Relaxed structures from a DFT study of interstitial Al in GeTe (R3m)

They can include metastable forms and reference structures, such as a clean host or a free molecule. Learned potentials proposed many of the starting structures, and made any amorphous part.

A periodic cell (AlGe25Te25, charge +1), relaxed in r2SCAN+rVV10:
51
Lattice="0 0 -10.8076 10.4285 6.0209 -3.6025 0 -12.0418 -3.6025" pbc="T T T"
Te 10.415 -3.683 -16.568
Ge 8.31 -4.865 -14.452
Ge 10.413 -1.245 -14.447
Ge 8.305 2.235 -14.365
Te 2.083 -6.043 -12.956
Te 4.183 -2.411 -12.964
Te 6.219 -6.05 -12.907
Te 8.362 -2.407 -12.92
Te 6.221 1.172 -12.902
Te 8.154 4.683 -12.512
Ge 4.16 -7.237 -10.918
Ge 6.182 -3.651 -10.906
Ge 2.055 -3.625 -10.891
Ge 8.322 -0.076 -10.868
Ge 10.394 3.579 -10.851
Ge 4.146 -0.019 -10.828
Ge 6.226 3.568 -10.84
Te 8.409 -4.768 -9.481
Te 2.043 -1.218 -9.363
Te 6.258 -1.227 -9.355
Te 2.1 -8.44 -9.334
Te 0.03 -4.828 -9.331
Te 4.197 -4.846 -9.33
Te 8.32 2.356 -9.303
Te 4.088 2.336 -9.201
Ge 8.475 4.869 -7.594
Ge 0.096 -9.625 -7.395
Ge 8.336 -2.47 -7.286
Ge 10.379 1.118 -7.303
Ge 2.187 1.238 -7.332
Ge 6.267 1.163 -7.313
Ge 2.071 -6.053 -7.232
Ge 6.114 -6.007 -7.157
Ge 4.15 -2.439 -7.25
Te 0.026 -7.252 -5.755
Te 6.227 3.57 -5.767
Te 4.146 -7.276 -5.699
Te 2.118 -3.632 -5.72
Te 6.278 -3.617 -5.726
Te 0.003 -0.017 -5.718
Te 4.191 -0.02 -5.734
Te 8.351 0.001 -5.726
Al 8.419 4.833 -4.441
Ge 2.162 -1.159 -3.796
Ge 4.114 -4.838 -3.666
Ge 4.216 2.408 -3.739
Ge 2.078 -8.478 -3.621
Ge 6.244 -1.239 -3.628
Te 0.097 -2.412 -2.282
Te 2.084 1.183 -2.153
Ge 0.208 0.089 -0.232

A periodic cell (AlGe25Te25, charge -1), relaxed in r2SCAN+rVV10 with forces of up to 0.17 eV/Å left:
51
Lattice="0 0 -10.8076 10.4285 6.0209 -3.6025 0 -12.0418 -3.6025" pbc="T T T"
Te 10.418 -3.667 -16.533
Ge 10.386 -1.395 -14.584
Al 8.355 1.94 -14.394
Ge 8.241 -4.786 -14.331
Te 2.095 -6.019 -12.964
Te 4.233 -2.388 -12.889
Te 8.393 -2.297 -12.852
Te 6.292 1.226 -12.861
Te 6.259 -6.004 -12.777
Te 8.427 4.771 -11.937
Ge 4.061 -7.368 -10.972
Ge 6.125 -3.714 -10.96
Ge 2.056 -3.689 -10.929
Ge 4.085 -0.143 -10.852
Ge 8.249 -0.088 -10.875
Ge 6.221 3.456 -10.839
Te 6.138 -8.431 -9.495
Te 4.124 -4.798 -9.395
Te 8.421 -4.722 -9.356
Te 2.102 -8.415 -9.252
Te 0.045 -4.792 -9.301
Te 2.045 -1.213 -9.291
Te 6.25 -1.196 -9.304
Te 4.09 2.348 -9.183
Te 8.318 2.343 -9.185
Ge 6.232 -6.246 -7.55
Ge 0.05 -9.712 -7.361
Ge 6.141 1.092 -7.434
Ge 8.312 4.738 -7.399
Ge 4.145 -2.552 -7.294
Ge 8.327 -2.605 -7.337
Ge 2.087 1.092 -7.319
Ge 10.421 1.073 -7.308
Ge 2.136 -6.193 -7.227
Ge 0.008 -2.661 -7.189
Te 4.289 -7.266 -5.724
Te 6.361 -3.658 -5.683
Te 4.209 -0.01 -5.727
Te 0.071 -7.205 -5.649
Te 2.309 -3.644 -5.564
Te 0.082 0.046 -5.582
Te 8.379 0.126 -5.623
Ge 10.408 5.82 -4.039
Ge 4.152 -4.966 -3.764
Ge 2.132 -1.252 -3.848
Ge 4.14 2.286 -3.803
Ge 1.989 -8.548 -3.705
Ge 6.229 -1.351 -3.702
Ge 8.339 4.416 -3.652
Te 0.161 -2.353 -2.291
Te 2.156 1.233 -2.16

A periodic cell (AlGe25Te25, charge +1), relaxed in r2SCAN+rVV10 with forces of up to 0.11 eV/Å left:
51
Lattice="0 0 -10.8076 10.4285 6.0209 -3.6025 0 -12.0418 -3.6025" pbc="T T T"
Te 8.215 -7.251 -15.85
Ge 10.409 -1.398 -14.519
Ge 8.254 -4.827 -14.393
Al 8.37 1.735 -14.371
Te 0.005 -9.718 -12.916
Te 2.122 -6.033 -12.912
Te 4.242 -2.396 -12.884
Te 6.255 -6.017 -12.815
Te 8.418 -2.352 -12.828
Te 6.285 1.192 -12.846
Ge 4.079 -7.305 -10.941
Ge 2.04 -3.68 -10.944
Ge 6.163 -3.698 -10.935
Ge 4.074 -0.111 -10.844
Ge 8.276 -0.118 -10.838
Ge 6.21 3.497 -10.819
Ge 10.363 3.503 -10.838
Te 6.258 -8.407 -9.436
Te 8.441 -4.758 -9.375
Te 2.132 -8.435 -9.266
Te 0.101 -4.812 -9.291
Te 4.228 -4.807 -9.277
Te 2.057 -1.209 -9.319
Te 6.288 -1.218 -9.281
Te 4.111 2.345 -9.154
Te 8.362 2.378 -9.222
Ge 8.324 4.779 -7.451
Ge 0.017 -9.702 -7.371
Ge 8.288 -2.597 -7.349
Ge 4.088 -2.494 -7.312
Ge 2.086 1.115 -7.348
Ge 6.17 1.116 -7.345
Ge 10.407 1.074 -7.334
Ge 2.08 -6.186 -7.246
Ge 6.126 -6.059 -7.244
Te 0.071 -7.243 -5.663
Te 4.222 -7.244 -5.659
Te 6.311 -3.613 -5.687
Te 4.234 0.008 -5.674
Te 8.391 0.048 -5.68
Te 2.178 -3.632 -5.646
Te 0.063 0.011 -5.64
Ge 10.41 5.922 -4.08
Ge 8.445 4.169 -3.993
Ge 2.162 -1.255 -3.871
Ge 4.093 -4.904 -3.701
Ge 6.213 -1.325 -3.656
Ge 4.171 2.314 -3.73
Ge 2.001 -8.575 -3.643
Te 0.219 -2.403 -2.288
Te 2.161 1.2 -2.119

A periodic cell (AlGe50Te50, charge -1), relaxed in r2SCAN+rVV10:
101
Lattice="10.4285 -6.0209 -7.205 0 12.0418 -7.205 10.4285 6.0209 7.205" pbc="T T T"
Ge 10.439 3.547 -10.781
Ge 12.485 7.182 -10.804
Ge 8.348 7.284 -10.638
Te 16.537 9.785 -9.585
Te 14.594 6.102 -9.36
Te 4.191 9.715 -9.372
Te 12.491 9.72 -9.376
Te 10.436 -1.122 -9.349
Te 12.614 2.447 -9.189
Te 8.342 2.455 -9.235
Te 6.209 6.115 -9.205
Te 10.474 6.117 -9.206
Te 8.343 9.835 -9.21
Ge 10.399 1.153 -7.258
Ge 14.508 1.19 -7.276
Ge 18.76 10.507 -7.313
Ge 12.418 -2.486 -7.214
Ge 8.344 4.704 -7.224
Ge 12.507 4.76 -7.231
Ge 6.243 8.384 -7.2
Ge 10.456 8.382 -7.207
Ge 14.609 8.417 -7.249
Ge 4.101 11.974 -7.221
Ge 8.347 12.035 -7.189
Ge 12.584 11.981 -7.226
Te 12.464 0.083 -5.759
Te 1.941 10.909 -5.825
Te 14.73 10.909 -5.823
Te 10.369 -3.613 -5.748
Te 8.336 0.077 -5.748
Te 6.247 3.681 -5.729
Te 10.436 3.68 -5.731
Te 14.605 3.698 -5.714
Te 4.141 7.318 -5.742
Te 8.346 7.317 -5.707
Te 12.541 7.316 -5.742
Te 16.682 7.315 -5.736
Te 6.222 10.961 -5.713
Te 10.462 10.962 -5.716
Te 18.784 10.901 -4.81
Ge 14.473 -1.191 -3.806
Ge 4.198 2.359 -3.667
Ge 12.496 2.36 -3.667
Ge 16.639 2.385 -3.722
Ge 8.352 9.485 -3.749
Ge 6.217 13.196 -3.672
Ge 10.478 13.195 -3.679
Ge 6.307 -1.276 -3.624
Ge 10.387 -1.277 -3.628
Ge 8.344 2.337 -3.61
Ge 6.25 5.947 -3.611
Ge 10.444 5.943 -3.613
Ge 2.122 5.996 -3.567
Ge 14.575 5.998 -3.571
Ge 18.779 5.984 -3.594
Ge 4.159 9.568 -3.6
Ge 12.536 9.576 -3.594
Ge 16.693 9.58 -3.574
Ge 14.637 13.201 -3.595
Te 10.569 15.807 -2.384
Te 18.768 1.36 -2.261
Te 2.108 1.296 -2.202
Te 14.576 1.294 -2.204
Te 6.278 8.505 -2.179
Te 10.411 8.5 -2.173
Te 12.518 12.125 -2.153
Te 6.244 1.279 -2.14
Te 10.436 1.278 -2.145
Te 4.182 4.876 -2.117
Te 8.339 4.882 -2.131
Te 12.507 4.879 -2.115
Te 16.674 4.902 -2.143
Te 8.34 12.258 -2.095
Te 14.508 8.473 -1.988
Ge 16.671 -0.16 -0.423
Ge 12.607 7.206 -0.073
Ge 16.711 7.178 -0.054
Ge 14.705 3.537 -0.012
Ge 6.229 3.58 -0.007
Ge 10.463 3.577 -0.008
Ge 18.773 3.55 -0.003
Ge 8.351 7.179 -0.015
Ge 6.237 10.77 -0.031
Ge 10.461 10.765 -0.032
Ge 14.615 10.776 -0.03
Al 8.346 14.058 -0.027
Ge 12.509 14.44 -0.042
Te 14.645 6.1 1.446
Te 8.343 9.727 1.443
Te 16.744 2.402 1.458
Te 4.108 2.485 1.453
Te 8.34 2.531 1.475
Te 12.576 2.49 1.452
Te 6.251 6.111 1.455
Te 10.435 6.108 1.452
Te 12.509 9.718 1.492
Te 10.43 13.334 1.468
Ge 12.652 4.827 3.41
Ge 8.334 4.865 3.404
Ge 10.48 8.404 3.483
Ge 10.427 5.855 6.764

A periodic cell (AlGe50Te50, charge -1), relaxed in r2SCAN+rVV10:
101
Lattice="10.4285 -6.0209 -7.205 0 12.0418 -7.205 10.4285 6.0209 7.205" pbc="T T T"
Ge 10.439 3.622 -10.766
Ge 12.48 7.244 -10.807
Ge 8.341 7.362 -10.699
Te 16.546 9.707 -9.559
Te 10.446 -1.168 -9.354
Te 14.59 6.031 -9.371
Te 4.194 9.67 -9.379
Te 12.492 9.671 -9.375
Te 8.344 2.398 -9.256
Te 12.635 2.372 -9.225
Te 6.219 6.09 -9.244
Te 10.461 6.089 -9.243
Te 8.345 9.801 -9.227
Ge 14.521 1.231 -7.27
Ge 14.597 8.457 -7.274
Ge 18.773 10.489 -7.321
Ge 12.423 -2.437 -7.202
Ge 6.287 1.226 -7.245
Ge 10.404 1.226 -7.244
Ge 4.193 4.844 -7.232
Ge 8.345 4.795 -7.211
Ge 12.494 4.847 -7.232
Ge 16.652 4.795 -7.218
Ge 6.241 8.453 -7.213
Ge 10.446 8.453 -7.212
Te 10.37 -3.687 -5.781
Te 8.347 0.029 -5.759
Te 12.464 0.03 -5.772
Te 6.265 3.645 -5.754
Te 10.426 3.646 -5.751
Te 4.159 7.262 -5.761
Te 12.528 7.264 -5.76
Te 16.677 7.256 -5.767
Te 1.991 10.841 -5.815
Te 14.699 10.841 -5.815
Te 14.586 3.641 -5.748
Te 8.344 7.294 -5.717
Te 6.237 10.901 -5.728
Te 10.45 10.901 -5.727
Te 18.773 10.889 -4.801
Ge 14.494 -1.145 -3.751
Ge 16.64 2.468 -3.685
Ge 8.345 9.505 -3.706
Ge 6.204 13.238 -3.684
Ge 10.486 13.237 -3.686
Ge 6.294 -1.196 -3.627
Ge 10.395 -1.195 -3.624
Ge 4.188 2.412 -3.647
Ge 8.344 2.399 -3.606
Ge 12.497 2.404 -3.646
Ge 2.143 6.033 -3.552
Ge 6.245 6 -3.601
Ge 10.433 6.004 -3.601
Ge 14.54 6.032 -3.556
Ge 18.77 6.038 -3.584
Ge 4.161 9.616 -3.606
Ge 12.531 9.618 -3.609
Ge 16.675 9.644 -3.559
Ge 14.632 13.265 -3.609
Te 10.573 15.725 -2.352
Te 18.772 1.315 -2.264
Te 2.127 1.245 -2.203
Te 6.252 1.231 -2.155
Te 14.565 1.246 -2.206
Te 6.278 8.444 -2.163
Te 10.413 8.45 -2.162
Te 12.529 12.052 -2.171
Te 10.434 1.229 -2.15
Te 4.196 4.815 -2.118
Te 8.342 4.828 -2.138
Te 12.488 4.812 -2.124
Te 16.666 4.853 -2.15
Te 8.345 12.21 -2.101
Te 14.481 8.391 -2.021
Ge 16.686 -0.116 -0.365
Ge 12.591 7.252 -0.067
Ge 12.519 14.475 -0.069
Ge 4.125 0.005 -0.011
Ge 8.345 0.027 -0.002
Ge 12.565 0.007 -0.011
Ge 6.253 3.633 0.019
Ge 10.435 3.636 0.016
Ge 14.692 3.59 0.002
Ge 18.772 3.598 0
Ge 8.343 7.227 0.002
Ge 10.465 10.819 -0.015
Al 8.345 14.028 -0.049
Te 16.743 2.331 1.421
Te 4.125 2.43 1.449
Te 12.561 2.433 1.445
Te 14.654 6.055 1.435
Te 10.441 13.279 1.439
Te 8.347 2.452 1.485
Te 6.261 6.045 1.467
Te 10.427 6.049 1.466
Te 8.349 9.662 1.452
Te 12.527 9.661 1.456
Ge 8.345 4.91 3.434
Ge 12.621 4.88 3.456
Ge 10.477 8.489 3.522
Ge 10.433 5.904 6.841

A periodic cell (AlGe25Te25, charge -1), relaxed in HSE06:
51
Lattice="0 0 -10.8076 10.4285 6.0209 -3.6025 0 -12.0418 -3.6025" pbc="T T T"
Te 10.413 -3.652 -16.53
Ge 10.381 -1.391 -14.568
Al 8.365 1.926 -14.403
Ge 8.247 -4.788 -14.329
Te 2.088 -6.019 -12.971
Te 4.237 -2.388 -12.903
Te 6.292 1.226 -12.865
Te 6.272 -6.006 -12.783
Te 8.391 -2.29 -12.843
Te 8.424 4.762 -11.952
Ge 4.065 -7.359 -10.97
Ge 6.124 -3.72 -10.958
Ge 2.048 -3.676 -10.92
Ge 8.259 -0.081 -10.868
Ge 4.074 -0.14 -10.836
Ge 6.224 3.45 -10.834
Te 6.136 -8.421 -9.502
Te 4.101 -4.789 -9.409
Te 8.424 -4.728 -9.361
Te 2.105 -8.417 -9.267
Te 0.058 -4.787 -9.3
Te 2.037 -1.224 -9.294
Te 6.258 -1.185 -9.315
Te 4.081 2.353 -9.18
Te 8.313 2.351 -9.186
Ge 6.226 -6.25 -7.566
Ge 0.052 -9.721 -7.352
Ge 6.136 1.093 -7.423
Ge 8.306 4.735 -7.386
Ge 4.158 -2.556 -7.285
Ge 8.326 -2.625 -7.342
Ge 2.093 1.089 -7.306
Ge 10.424 1.073 -7.303
Ge 2.143 -6.195 -7.215
Ge 0 -2.664 -7.183
Te 4.292 -7.268 -5.737
Te 0.067 -7.196 -5.656
Te 6.358 -3.653 -5.689
Te 4.212 -0.015 -5.731
Te 2.328 -3.646 -5.556
Te 0.078 0.044 -5.588
Te 8.383 0.118 -5.642
Ge 10.405 5.808 -4.049
Ge 2.128 -1.248 -3.839
Ge 4.144 2.286 -3.787
Ge 1.983 -8.546 -3.694
Ge 4.143 -4.962 -3.749
Ge 6.24 -1.347 -3.688
Ge 8.332 4.41 -3.66
Te 0.153 -2.346 -2.3
Te 2.168 1.239 -2.17

A periodic cell (AlGe25Te25, charge -1), relaxed in DD-RSH-CAM with forces of up to 0.13 eV/Å left:
51
Lattice="0 0 -10.8076 10.4285 6.0209 -3.6025 0 -12.0418 -3.6025" pbc="T T T"
Te 10.412 -3.656 -16.519
Ge 10.382 -1.386 -14.585
Al 8.364 1.919 -14.405
Ge 8.243 -4.776 -14.34
Te 2.09 -6.022 -12.955
Te 4.232 -2.388 -12.886
Te 6.268 -6.013 -12.77
Te 8.392 -2.294 -12.834
Te 6.288 1.223 -12.849
Te 8.424 4.77 -11.966
Ge 4.066 -7.356 -10.976
Ge 6.127 -3.718 -10.966
Ge 2.045 -3.678 -10.937
Ge 4.074 -0.14 -10.85
Ge 8.259 -0.079 -10.883
Ge 6.218 3.449 -10.843
Te 6.135 -8.43 -9.483
Te 4.098 -4.793 -9.396
Te 2.103 -8.419 -9.252
Te 0.058 -4.793 -9.285
Te 8.425 -4.73 -9.348
Te 2.035 -1.228 -9.276
Te 6.257 -1.188 -9.306
Te 8.311 2.343 -9.17
Te 4.087 2.355 -9.172
Ge 6.219 -6.233 -7.566
Ge 0.053 -9.714 -7.364
Ge 8.326 -2.613 -7.356
Ge 6.144 1.09 -7.433
Ge 8.31 4.734 -7.393
Ge 4.155 -2.552 -7.307
Ge 2.093 1.09 -7.324
Ge 10.422 1.073 -7.315
Ge 2.14 -6.194 -7.231
Ge 0.011 -2.671 -7.187
Te 4.288 -7.27 -5.718
Te 6.352 -3.649 -5.676
Te 4.213 -0.019 -5.72
Te 0.062 -7.2 -5.644
Te 0.076 0.043 -5.578
Te 8.38 0.098 -5.635
Te 2.321 -3.644 -5.548
Ge 10.42 5.824 -4.048
Ge 4.151 -4.964 -3.759
Ge 2.133 -1.244 -3.848
Ge 4.147 2.287 -3.806
Ge 1.985 -8.544 -3.711
Ge 6.239 -1.342 -3.703
Ge 8.334 4.411 -3.678
Te 0.159 -2.353 -2.286
Te 2.17 1.242 -2.156
